compound & space group & case & theory & remark & result & expt. \\
\hline
CdHgO₂ & P6₃/mmc, No. 194 & - & PBEsol & - & volume 16.2 Å^3/atom & CdHgO2 (C2/m): volume 15.04 Å³/atom (diffraction) \\
CsRbAgSb & Ama2 & - & PET-OMAD-S (machine-learned potential) & - & volume 38.4 Å^3/atom & - \\
AgIn₃Ga₂S₄Se₄ & P4̄, No. 81 & - & PBEsol & doubtful: the gap is so narrow that the bands may be inverted & conduction-band effective mass 0.12 m_e & - \\
V₂TiSiC₄ & P3m1, No. 156 & +2.25% uniaxial strain along [0001], other dimensions held & HSE06 & - & theoretical energy gap 0.00 eV & - \\